Crystal; Space group; Case; Method; Atomic volume [A^3/atom]; measured
CoInSn2; I4/mmm; -; DFT-r2SCAN; 21.8; -
intermetallic Fe3Ir4Ga; #131; -; DFT-r2SCAN; 13.5; -
Sb5O7F9; #1; -; DFT-HSE06; 15.9; -
calcium yttrium telluride CaYTe2; #194; -; r²SCAN+rVV10; 30.3; -
barium copper cobalt nitride Ba2CuCoN2; #14; -; DFT-r2SCAN; 20.9; -
Ag5AlS4; Cc; -; r²SCAN+rVV10; 19.6; -
La7Be3B39; R3; -; DFT-r2SCAN; 10.6; -
intermetallic NbVCo; #74; -; DFT-PBEsol; 13.4; -
AgBi2GaO5; P21; -; r²SCAN+rVV10; 15.7; -
yttrium cobalt silicide YCo3Si; #129; -; DFT-r2SCAN; 14.9; -
Cr2ReO6; P42/mnm; -; DFT-r2SCAN; 10.2; volume 10.22 Å³/atom (diffraction)
copper manganese fluoride CuMn2F6; #12; -; r²SCAN+U; 12.2; -
CdCl2-type CoCl2; R-3m; -; r²SCAN+U+rVV10; 20.9; volume 21.09 Å³/atom (diffraction)
bismuth magnesium telluride Bi2Mg9Te6; #199; -; r²SCAN+rVV10; 31.6; -
intermetallic TaIr; #63; -; DFT-r2SCAN; 16.4; TaIr (Pmma): volume 15.47 Å³/atom (diffraction)
aluminum zirconium oxide Al2ZrO5; #55; -; DFT-r2SCAN; 9.7; -
ruthenium telluride Ru3Te5; #8; -; r²SCAN+rVV10; 22.3; -
intermetallic Ta2MoFe6; #166; -; DFT-PBEsol; 12.2; -
iron nickel silicide FeNiSi; #62; -; DFT-PBEsol; 10.5; -
tin vanadium oxide Sn2VO6; #31; -; r²SCAN+U+rVV10; 11.2; -
In2NbO3; P21; -; DFT-r2SCAN; 16.6; -
Zn2N; R-3m; -; DFT-r2SCAN; 12.6; -
AlB2-type tantalum diboride; -; -; DFT-r2SCAN; 9.1; volume 8.81 Å³/atom (diffraction)
BaZrWN4; Pnma; -; DFT-r2SCAN; 17.5; -
B3 lithium chloride; -; -; r²SCAN+rVV10; 20.1; LiCl (Fm-3m): volume 17.00 Å³/atom (diffraction)
sodium strontium nickel oxide NaSr6Ni3O12; #5; -; r²SCAN+U; 12.9; -
tetragonal perovskite potassium trifluorochromate(II); -; -; r²SCAN+U; 14.7; volume 14.69 Å³/atom (diffraction)
zirconium tungsten oxide ZrWO5; #2; -; r²SCAN+rVV10; 12.3; -
Ir2SiO7; R-3m; -; r²SCAN+rVV10; 12.3; -
RuWO4N; C2/m; -; r²SCAN+rVV10; 11.9; -
Ta3Ni2Ga; P2/m; -; DFT-r2SCAN; 14.6; -
scandium sesquioxide; #60; without spin polarization; DFT-r2SCAN; 11.3; Sc2O3 (Ia-3): volume 11.89 Å³/atom (296 K, diffraction)